When the (12-1) monoclinic TlAg47S24 surface [Pm] is calculated with r²SCAN, the E_surf is 0.39 J/m².
When the (102) tetragonal BeSiP2 surface [I-42d] is calculated with r²SCAN+rVV10, the E_surf is 1.42 J/m².
We ran r²SCAN+rVV10 on the (110) surface of Y2C2Te [Pnma] and found that its E_surf is 1.07 J/m².
We ran r²SCAN+U on Cu3Ti2Nb2O12 [Pn-3] and found that its average volume per atom is 10.8 Å3/atom.
We ran r²SCAN+rVV10 on tetragonal Ba2La8Al2Sb2O3 [I4/mmm] and found that its formation energy per atom is -1.61 eV per atom.
We ran BEEF-vdW against the same mixture relaxed again on monoclinic Mg2Zr6N9 [C2/m] (compare: mixture) and found that its formation energy from competing phases (BEEF-vdW) is 22 meV per atom.
When the (001) triclinic Mg3Hf5O13 surface [P-1] is calculated with r²SCAN, the r²SCAN adsorption energy E_ads of molecularly adsorbed CH4 is -0.21 eV.
We ran r²SCAN on SrTa2O6 [Pnma] (remark: without LO-TO splitting) and found that its top zone-centre optical mode is 910 cm⁻¹.
We ran r²SCAN+rVV10 on tetragonal Be2GeTe4 [P-42c] and found that its K0 is 45 GPa.
We ran r²SCAN+rVV10 on orthorhombic Al5As3S3 [Pna21] and found that its K0 is 53 GPa.
We ran r²SCAN+rVV10 on rhombohedral AsI3 (arsenic triiodide) [R-3] and found that its average volume per atom is 37.7 Å3/atom. Experiment gives it a volume of 40.19 Å³/atom (diffraction).
When the (0001) surface of hexagonal La2O3 [P-3m1] is calculated with r²SCAN+rVV10, the E_surf is 0.97 J/m².
We ran r²SCAN on the (11-20) hexagonal BaTm2O4 surface [P-6] and found that its E_surf is 0.90 J/m².
When the (100) cubic Ti3Sn surface [Fm-3m] is calculated with r²SCAN, the E_surf is 1.64 J/m².
When Ca27SiC26Se9 [P3m1] is calculated with B3LYP, the calculated band gap with SOC is 2.26 eV, the calculated density is 2.83 g/cc and the decomposition energy (negative if stable) is 91 meV per atom.
When cubic Sr3Zn3Te2O12 [Ia-3d] is calculated with HSE06, the calculated direct band gap is 4.14 eV.
We ran r²SCAN on anhydrite (CaSO4) [Cmcm] and found that its self-trapping energy for holes is 0.80 eV and its single-particle level of the hole polaron measured from the VBM is 2.23 eV.
We ran r²SCAN on the (001) monoclinic MgAl3SnN5 surface [P21] (remark: may be polar) and found that its E_surf is 2.08 J/m².
We ran r²SCAN+rVV10 on rhombohedral EuCd7Zn8Te8Se8 [R3m] and found that its formation energy per atom is -0.70 eV per atom.
When monoclinic LiCdInS3 [Cm] is calculated with HSE06+D3, the average volume per atom is 22.3 Å3/atom.
When monoclinic FeB2 (iron diboride) [P21/m] is calculated with r²SCAN, the calculated density is 6.06 g/cc, the decomposition energy (negative if stable) is 50 meV per atom, the cohesive energy Ec is 5.81 eV per atom and the density of states at the Fermi level is 0.04 per eV per atom.
We ran r²SCAN on monoclinic SmTaO4 (samarium tantalate) [C2/c] (remark: without LO-TO splitting) and found that its top zone-centre optical mode is 812 cm⁻¹.
When hexagonal Zr6ZnSb2 [P-62m] is calculated with r²SCAN, the calculated density is 7.19 g/cc, the cohesive energy Ec is 5.14 eV per atom and the density of states at the Fermi level is 0.457 per eV per atom.
When orthorhombic ordered Sc0.25Al0.75N [Cmmm] is calculated with an optimally tuned hybrid, the calculated VBM–CBM gap is 3.25 eV.
We ran r²SCAN on monoclinic Sr3C4Te [C2/m] and found that its interband spacing to the next-higher band at the electron band edge is 1.98 eV, its minimum energy spacing between the highest and second-highest valence bands near the band edge is 0.55 eV, its effective hole mass mh* along the direction of smallest mass is 0.30 m_e, its depth of the highest opposite-spin valence state below the valence band maximum is 0.00 eV and its energy separation between the highest and second-highest valence bands at the VBM k-point is 0.64 eV.
We ran r²SCAN, at 300 K with vibrations on rhombohedral NiGaSn [R-3m] and found that its mean atomic volume at T = 300 K (r²SCAN, lattice vibrations included) is 17.54 Å3/atom.
We ran r²SCAN on FeV2N3 [P-6m2] and found that its magnetic moment per atom is 0.00 μ_B/atom.
We ran r²SCAN+U+rVV10 on the (100) face of ziesite (copper pyrovanadate) and found that its E_surf is 0.81 J/m².
We ran r²SCAN on tetragonal YNiGe [I41md] and found that its rigidity modulus is 47 GPa and its elastic modulus is 123 GPa.
We ran HSE06 on LiMgBeInTe4 [I-4] and found that its calculated VBM–CBM gap is 2.53 eV.
When cubic Ba2BiGaO6 [Fm-3m] (start: HSE06) is calculated with G0W0 from HSE06, the lowest direct HSE06+G0W0 bandgap is 0.90 eV and the smallest vertical gap relative to the band gap Eg, both from HSE06-based G₀W₀ is 0.00 eV.
When a neutral Cu vacancy in CsCu2VTe4 [Ama2] (Cu-rich) is calculated with r²SCAN, the defect formation enthalpy ΔHf is 0.98 eV.